Simulation summary

compound & space group & theory & remark & result & lab value \\
\hline
Mn$_{3}$Na$_{2}$O$_{7}$ & P$\bar{1}$ & r2SCAN & - & maximum atomic magnetic moment μ$_{max}$ 2.41 μ_B; saturation magnetization 0.00 T; E(lowest non-FM order) − E(FM) -13 meV per magnetic atom & - \\
ZrFe4Al8 & I4/mmm & r2SCAN & - & maximum atomic magnetic moment μ$_{max}$ 1.88 μ_B; saturation magnetization 0.404 T; abs(P(E$_{F}$)) 9 %; E(lowest non-FM order) − E(FM) 14 meV per magnetic atom & - \\
Co$_{7}$Fe$_{3}$ & P4/mmm & r2SCAN & - & maximum atomic magnetic moment μ$_{max}$ 3.06 μ_B; saturation magnetization 2.27 T; abs(P(E$_{F}$)) 51 %; E(lowest non-FM order) − E(FM) 123 meV per magnetic atom & Co7Fe3 (Im-3m): saturation magnetisation = 1.933 T (298 K) \\
rubidium cobalt fluoride & P6$_{3}$/mmc & r2SCAN & the magnetic order is undecided & maximum atomic magnetic moment μ$_{max}$ 2.61 μ_B; saturation magnetization 0.00 T & RbCoF3 (phase not stated): ordered moment = 3 μB (for Co, 4.2 K) \\
Ba4Mo3O10 & I4/mmm & r²SCAN+U & - & maximum atomic magnetic moment μ$_{max}$ 1.06 μ_B; saturation magnetization 0.00 T; E(lowest non-FM order) − E(FM) -142 meV per magnetic atom & - \\
Ba$_{3}$Mo$_{2}$O$_{8}$ & C2/c & r2SCAN & - & maximum atomic magnetic moment μ$_{max}$ 0.36 μ_B; saturation magnetization 0.00 T; E(lowest non-FM order) − E(FM) -15 meV per magnetic atom & - \\
B$_{4}$CrTm & Pbam & r2SCAN & 4f moments left out & maximum atomic magnetic moment μ$_{max}$ 1.57 μ_B; saturation magnetization 0.00 T; abs(P(E$_{F}$)) 0.00 %; E(lowest non-FM order) − E(FM) -206 meV per magnetic atom & - \\
L12-ordered AuFe$_{3}$ & - & r2SCAN & - & maximum atomic magnetic moment μ$_{max}$ 3.02 μ_B; saturation magnetization 1.89 T; abs(P(E$_{F}$)) 75 %; E(lowest non-FM order) − E(FM) 150 meV per magnetic atom & - \\
γ-lithium iron(III) oxide & I4$_{1}$/amd & r2SCAN & - & maximum atomic magnetic moment μ$_{max}$ 3.84 μ_B; saturation magnetization 0.00 T; E(lowest non-FM order) − E(FM) -234 meV per magnetic atom & ordered moment = 4.5 μB (tetragonal, for Fe, 77 K) \\
Y166 & P6/mmm & r2SCAN & the magnetic order is undecided & maximum atomic magnetic moment μ$_{max}$ 3.73 μ_B; saturation magnetization 0.95 T; abs(P(E$_{F}$)) 39 %; E(lowest non-FM order) − E(FM) 0.0 meV per magnetic atom & ordered moment = 2.15 μB (for Mn, roughly, at 2 K, by neutron diffraction) \\
CoMn & Pm$\bar{3}$m & r2SCAN & - & maximum atomic magnetic moment μ$_{max}$ 3.02 μ_B; saturation magnetization 2.05 T; abs(P(E$_{F}$)) 85 %; E(lowest non-FM order) − E(FM) 48 meV per magnetic atom & - \\
Cr$_{10}$O$_{15}$Sr & Cmce & r²SCAN+U & - & maximum atomic magnetic moment μ$_{max}$ 2.76 μ_B; saturation magnetization 0.00 T; E(lowest non-FM order) − E(FM) -72 meV per magnetic atom & - \\
MnS$_{4}$Zn$_{3}$ & P3m1 & r2SCAN & - & maximum atomic magnetic moment μ$_{max}$ 4.11 μ_B; saturation magnetization 0.00 T; E(lowest non-FM order) − E(FM) -134 meV per magnetic atom & - \\
MgO$_{8}$V$_{3}$ & P1 & r2SCAN & - & maximum atomic magnetic moment μ$_{max}$ 0.64 μ_B; saturation magnetization 0.08 T & - \\
Fe$_{5}$Ga & C2/m & r2SCAN & - & maximum atomic magnetic moment μ$_{max}$ 2.73 μ_B; saturation magnetization 2.05 T; abs(P(E$_{F}$)) 18 %; E(lowest non-FM order) − E(FM) 132 meV per magnetic atom & - \\
AlFe$_{14}$Ge & Cmmm & r2SCAN & - & maximum atomic magnetic moment μ$_{max}$ 2.85 μ_B; saturation magnetization 2.19 T; abs(P(E$_{F}$)) 34 %; E(lowest non-FM order) − E(FM) 48 meV per magnetic atom & - \\
Ir$_{13}$Ni$_{3}$ & Amm2 & r2SCAN & - & maximum atomic magnetic moment μ$_{max}$ 0.83 μ_B; saturation magnetization 0.00 T; abs(P(E$_{F}$)) 0.00 %; E(lowest non-FM order) − E(FM) -8 meV per magnetic atom & - \\
FePt$_{6}$Zn & P4/mmm & r2SCAN & - & maximum atomic magnetic moment μ$_{max}$ 3.56 μ_B; saturation magnetization 0.47 T; abs(P(E$_{F}$)) 17 %; E(lowest non-FM order) − E(FM) 10 meV per magnetic atom & - \\
Cu$_{3}$Mn$_{3}$S$_{8}$ & R$\bar{3}$m & r2SCAN & - & maximum atomic magnetic moment μ$_{max}$ 3.21 μ_B; saturation magnetization 0.40 T; abs(P(E$_{F}$)) 64 %; E(lowest non-FM order) − E(FM) 38 meV per magnetic atom & - \\
CaCrF$_{5}$ & C2/c & r²SCANh & - & maximum atomic magnetic moment μ$_{max}$ 2.38 μ_B; saturation magnetization 0.00 T; E(lowest non-FM order) − E(FM) -3 meV per magnetic atom & - \\
Ba$_{2}$GeRh & R3m & r2SCAN & the magnetic order is undecided & maximum atomic magnetic moment μ$_{max}$ 0.23 μ_B; saturation magnetization 0.05 T; abs(P(E$_{F}$)) 13 %; E(lowest non-FM order) − E(FM) 2 meV per magnetic atom & - \\
pentlandite nonacobalt octasulfide & - & r2SCAN & the magnetic order is undecided & maximum atomic magnetic moment μ$_{max}$ 0.29 μ_B; saturation magnetization 0.00 T; abs(P(E$_{F}$)) 0.00 %; E(lowest non-FM order) − E(FM) 0.0 meV per magnetic atom & - \\
Fe$_{3}$Ga$_{4}$ & C2/m & r2SCAN & - & maximum atomic magnetic moment μ$_{max}$ 2.54 μ_B; saturation magnetization 0.00 T; abs(P(E$_{F}$)) 0.00 %; E(lowest non-FM order) − E(FM) -9 meV per magnetic atom & ordered moment = 1.5 μB (base-centered monoclinic, for Fe, SQUID magnetometry), net moment = 0.643 μB/atom (at a low temperature, from the saturation magnetisation, on a single crystal) \\
O$_{6}$ReSr$_{2}$Zn & I4/m & r2SCAN & - & maximum atomic magnetic moment μ$_{max}$ 0.45 μ_B; saturation magnetization 0.09 T; abs(P(E$_{F}$)) 100 %; E(lowest non-FM order) − E(FM) 5 meV per magnetic atom & - \\
GdLa$_{2}$O$_{3}$ & Immm & r2SCAN & - & maximum atomic magnetic moment μ$_{max}$ 6.90 μ_B; saturation magnetization 0.00 T; abs(P(E$_{F}$)) 0.00 %; E(lowest non-FM order) − E(FM) -13 meV per magnetic atom & - \\
Ac$_{2}$Co$_{2}$O$_{3}$Se$_{2}$ & I4/mmm & r2SCAN & - & maximum atomic magnetic moment μ$_{max}$ 2.40 μ_B; saturation magnetization 0.00 T; E(lowest non-FM order) − E(FM) -102 meV per magnetic atom & - \\
α-MnMoO4-type chromium orthovanadate & - & r²SCAN+U & - & maximum atomic magnetic moment μ$_{max}$ 2.34 μ_B; saturation magnetization 0.00 T; E(lowest non-FM order) − E(FM) -3 meV per magnetic atom & CrVO4 (Cmcm): ordered moment = 2.1 μB (powder, for Cr, 4.2 K, low-resolution neutron diffraction) \\
Ga$_{4}$V$_{2}$Y & I4/mmm & r2SCAN & - & maximum atomic magnetic moment μ$_{max}$ 1.75 μ_B; saturation magnetization 0.00 T; abs(P(E$_{F}$)) 0.00 %; E(lowest non-FM order) − E(FM) -152 meV per magnetic atom & - \\
Fe$_{4}$O$_{9}$Ti$_{2}$ & P1 & r2SCAN & - & maximum atomic magnetic moment μ$_{max}$ 3.72 μ_B; saturation magnetization 0.61 T; E(lowest non-FM order) − E(FM) -94 meV per magnetic atom & - \\
CoIr$_{3}$ & I4/mmm & r2SCAN & - & maximum atomic magnetic moment μ$_{max}$ 2.08 μ_B; saturation magnetization 0.57 T; abs(P(E$_{F}$)) 22 %; E(lowest non-FM order) − E(FM) 5 meV per magnetic atom & - \\
B$_{4}$CrTb & Pbam & r2SCAN & 4f moments left out & maximum atomic magnetic moment μ$_{max}$ 1.67 μ_B; saturation magnetization 0.00 T; abs(P(E$_{F}$)) 0.00 %; E(lowest non-FM order) − E(FM) -226 meV per magnetic atom & - \\
B$_{2}$Co$_{3}$Y & P6/mmm & r2SCAN & - & maximum atomic magnetic moment μ$_{max}$ 0.62 μ_B; saturation magnetization 0.00 T; abs(P(E$_{F}$)) 0.00 %; E(lowest non-FM order) − E(FM) -16 meV per magnetic atom & - \\